DFT results

When Pb3SnSeTe3 (space group P4/mmm, tetragonal) is calculated with GAM (remark: doubtful: the gap is so narrow that the bands may be inverted), the average electron effective mass is 0.16 mₑ.
When tetragonal lead(II) titanate (space group P4mm, tetragonal) (uniaxial [110] strain of +1.5%) is calculated with HSE06+BSE, the n(589 nm) with excitonic effects is 2.694. When unstrained PbTiO3 (P4mm) is measured, the refractive index is 2.6977 (at 589 nm).
We ran TPSS on ordered TiPtGe0.5Si0.5 (space group P-4m2, tetragonal) (remark: doubtful) and found that its average electron effective mass is 0.57 mₑ.
When La2NbAsO8 (space group I-4m2, tetragonal) (+1% (100) biaxial strain) is calculated with HSE06 hybrid DFT, the calculated direct band gap is 6.010 eV.
We ran r2SCAN meta-GGA on ordered PbS0.6Se0.4 (space group C2/m, monoclinic) and found that its mean atomic volume is 27.8 Å³/atom.
When Ti3Pt2Au (space group P4/mmm, tetragonal) is calculated with revTPSS (remark: doubtful: it includes the strain energy of another functional's geometry), the E_form is -0.64 eV per atom.
When indium oxide fluoride (space group P2_1/c, monoclinic) (lattice fixed to that of ScOF) is calculated with rev-vdW-DF2, the calculated direct band gap is 0.840 eV.
We ran r2SCAN+D3(BJ) on SiBr2Cl (space group C2/m, monoclinic) (1 GPa) and found that its mean atomic volume is 29.4 Å³/atom.
When SrLaI5 (space group C2/c) is calculated with r2SCAN meta-GGA, the ω_max(Γ) of the simulation cell is 138.8 1/cm.
When Y2Au2Ga (space group Cmmm, orthorhombic) is calculated with DFT-LDA, the E_form is -0.80 eV per atom.
We ran DFT (PBEsol) on YSc3In2N6 (space group P2/m) and found that its E_form is -1.23 eV per atom.
When TeBiI (space group P3m1, trigonal) is calculated with r2SCAN+D3(BJ), the wavenumber of the lowest-lying optical phonon at the Brillouin zone centre (negative if imaginary) is 60.60 1/cm and the 300 K lattice thermal conductivity (LTC) transverse to the c axis is 3.016 W/m-K. In experiments on it, the thermal conductivity is 0.86 W/(m K) (in the basal plane, 295 K, less the electrons' part).
We ran BLYP on AuCuIn4 (space group P4/mmm, tetragonal) and found that its density of states within about 0.4 eV of the Fermi energy is 0.392 states/eV per atom.
When RbSnInBr4Cl2 (space group C2) is calculated with HSE06 hybrid DFT, the harmonic mean of the directional hole effective masses is 4.614 mₑ and the ω_max(Γ) of the simulation cell is 228.4 1/cm.
When NbRh2Zn (space group I4/mmm) is calculated with PET-OMAD-S (machine-learned potential), the polycrystalline shear modulus in the Voigt-Reuss-Hill approximation is 81.21 GPa, the Hill Young's modulus EH is 216.2 GPa, the second-order elastic constant C11 is 279.5 GPa, the second-order elastic constant C12 is 165.1 GPa, the second-order elastic constant C13 is 187.4 GPa and the second-order elastic constant C33 is 286.7 GPa.
When Ba2InPO6 (space group Fm-3m, cubic) (lattice fixed to that of Ba2InSbO6) is calculated with HSE06 hybrid DFT, the calculated direct band gap is 0.587 eV.